Simulation summary

| Compound | Symmetry | System | Functional | Remark | Result | measured |
|---|---|---|---|---|---|---|
| Cr4MnVO8 | F-43m | - | PW91 | not the ground state | formation energy -1.86 eV per atom | - |
| Ti3MoAl8 | Imm2 | neutral missing Ti atom (VTi) (site 1 of 3), cell size N_atoms = 24 | DFT-PBEsol | - | density of states within about 0.4 eV of the Fermi level 0.523 states/eV per atom | - |
| Ru4Cu3Ag | R-3m | - | DFT-PBE | - | density of states within about 0.4 eV of the Fermi level 1.124 states/eV per atom | - |
| zinc-blende GaSb | F-43m | - | DFT (r2SCAN) | - | volume 28.9 Å³ per atom | - |
| ordered In0.5Ga0.5S | P-3m1 | freestanding sheet, 3 ML | HSEsol | - | theoretical smallest direct gap 2.193 eV | - |
| TaMoGe2Si2 | C2/m | - | SevenNet-l3i5 (machine-learned potential) | - | volume 14.9 Å³ per atom | - |
| SiO2 | C222_1 | (110) surface, d_slab = 4.4 Å | DFT-PBEsol | doubtful: it includes the strain energy of another functional's geometry | surface energy 0.56 J/m² | SiO2 (amorphous): mean surface energy = 0.27 J/m² (surface enthalpy) |
| CaMgTe2 | P3m1 | - | AM05 | - | theoretical band gap 2.38 eV | - |
| Sc2InGaN4 | P4/mmm | (110) surface, 11.2 Å film | DFT-PBEsol | - | electron affinity 3.99 eV | - |
| ordered Si0.5Ge0.5 | P-6m2 | In-on-Si substitution (InSi), 1 in every 18 substituted | DFT-PBE | - | lattice constant a 3.967 Å; lattice constant c 6.579 Å; mean distance from the doped site to its 4 nearest neighbours 2.578 Å; change in volume per atom 1.578 % | - |
| ordered Ga0.25Al0.75As | C2/m | Se-on-As substitution (SeAs) (next to 3 Al and 3 Ga), 25% Se doping, -1.2% biaxial strain in the (11-20) plane | DFT-PBEsol | - | lattice constant a 6.411 Å; lattice constant b 3.797 Å; lattice constant c 11.95 Å; mean distance from the doped site to its 6 nearest neighbours 2.736 Å; change in volume per atom 0.441 % | - |
| AgBiAsI | P3m1 | (11-20) surface, d_slab = 8.5 Å | DFT-PBE | - | theoretical smallest direct gap 0.738 eV | - |
| Cd3SeTe2 | P3m1 | Bi-on-Te substitution (BiTe) (site 3 of 4), 1 in every 12 substituted | DFT-PBE | doubtful: the moment doesn't fit the electron count, so bands are partly filled on this k-mesh | net spin moment of the cell 0.543 μB; largest spin moment on one atom 0.094 μB | - |
| RbFeCl3 | P6_3/mmc | (10-10) surface, d_slab = 12.2 Å | DFT-PBEsol | - | density of states within about 0.2 eV of the Fermi level 0.607 states/eV per atom; spin polarisation near the Fermi level -100 %; largest spin moment on one atom 3.396 μB | - |
| Cs2Ni3Se4 | Fmmm | (110) surface, d_slab = 5.4 Å | DFT-PBE | - | surface energy 0.55 J/m² | - |
| NaLi3H4 | Pm-3m | - | DFT-PBEsol | - | bulk modulus 34 GPa | - |
| PbSe | Cmcm | - | GLLB-SC | - | theoretical band gap 1.64 eV | PbSe (phase not stated): band gap = 0.27 eV (300 K, direct, at L point) |
| Zr3WRu2Si3 | Amm2 | (010) surface, d_slab = 5.9 Å | DFT (r2SCAN) | - | work function 3.94 eV | - |
| Cs2Pb2Cl3IBr2 | Pmm2 | - | PBE0 | - | theoretical band gap 3.05 eV | - |
| Al2InGaTeSe3 | Cm | sheet, 2 layers | optB88-vdW | doubtful | electron affinity 4.48 eV | - |
| Ga4PAsSb2 | P1 | neutral missing As atom (VAs), vs. pure elements, 32 atoms/cell | MACE-MPA-0 (machine-learned potential) | - | formation energy 1.82 eV | - |
| RhPb2 | I4/mcm | (101) surface, d_slab = 4.4 Å | DFT-PBEsol | - | mean distance to the nearest neighbour 2.739 Å; distance between the film's outermost nuclei 3.057 Å; shortest distance between two atoms 2.726 Å | - |
| α-CdSO4 | Pmn21 | - | DFT-PBE | - | volume 13.0 Å³ per atom | volume = 12.12 Å³/atom (diffraction) |
| TiVSi4 | P2/c | - | DFT-PBE | - | lattice constant a 4.695 Å; lattice constant b 8.450 Å; lattice constant c 4.697 Å; density 4.344 g/cm³; mean distance to the nearest neighbour 2.489 Å; β of the conventional cell 120.0 ° | - |
| Hg8SeSTe6 | Amm2 | - | B3LYP | doubtful: the k-mesh, or the interpolation on it, may be too coarse | theoretical band gap 0.50 eV | - |
| θ-TaN | P-6m2 | (11-20) surface, 7.3 Å film | DFT-PBEsol | - | work function 4.49 eV | TaN (phase not stated): work function = 4.3 eV (film, approximate, gate metal) |
| Hf2S | P6_3/mmc | neutral missing S atom (VS), cell size N_atoms = 24 | PW91 | - | density of states within about 0.4 eV of the Fermi level 0.472 states/eV per atom | - |
| B11 ZrAg | P4/nmm | In substituting for Ag, 1 in 16 | r2SCAN+SOC | doubtful: it includes the strain energy of another functional's geometry | substitution energy -0.08 eV | - |
| cubic spinel CdIn2O4 | - | neutral In on the Cd site (InCd), vs. pure elements, 28 atoms/cell | MACE-MPA-0 (machine-learned potential) | - | formation energy -0.47 eV | - |
| Ni2PSbS2 | P21 | - | SevenNet-l3i5 (machine-learned potential) | - | volume 16.0 Å³ per atom | - |
| NiSi | Pmmn | (010) surface, d_slab = 14.6 Å | DFT (r2SCAN) | - | mean distance to the nearest neighbour 2.309 Å; distance between the film's outermost nuclei 12.95 Å; shortest distance between two atoms 2.254 Å | - |
| BaCaF2Cl2 | P4mm | S substituting for Cl (13-fold site), 12.5% S | DFT (LDA) | - | theoretical widest gap near the Fermi level 3.733 eV; theoretical gap between filled and empty levels 0.000 eV | - |